DFT results

| compound | space group | system | method | remark | result | experiment |
|---|---|---|---|---|---|---|
| hexagonal copper(II) selenide | - | -2% uniaxial strain parallel to [0001] | PET-OMAD-S (machine-learned potential) | - | E_strained − E_unstrained 2.958 meV/atom; axial stress under uniaxial loading (tensile positive) -2.537 GPa | - |
| Cl₂NaO₈Rb | No. 160 | - | MACE-MPA-0+D3(BJ) (machine-learned potential) | - | volume per atom 17.1 Å^3/atom | - |
| BiGaGeTe₄ | No. 119 | - | GGA-PBE | doubtful | N(E) within ~0.2 eV of EF 0.357 states/eV per atom | - |
| AlBGa₂N₄ | No. 6 | biaxially strained by -2% in the (001) plane | GGA-PBE | - | CBM effective mass 0.36 m_e | - |
| Br₂F₂Sn | No. 65 | biaxially strained by +2.4% in the (010) plane | GLLB-SC | - | calculated energy gap 3.21 eV | - |
| In₆NSb₅ | No. 115 | - | PET-OMat-S (machine-learned potential) | - | lowest Γ-point phonon frequency excluding acoustic modes (imaginary reported as negative) 24.94 1/cm | - |
| cubic calcium titanate | - | P = 8 GPa | MACE-MPA-0 (machine-learned potential) | - | volume per atom 11.3 Å^3/atom | CaTiO3 (Pnma) at ambient pressure: volume = 11.18 Å³/atom (diffraction) |
| Mn₂PdSSe₂ | No. 156 | in the Mn₂NiSSe₂ lattice | DFT-LDA | - | net spin moment 1.22 μ_B/atom | - |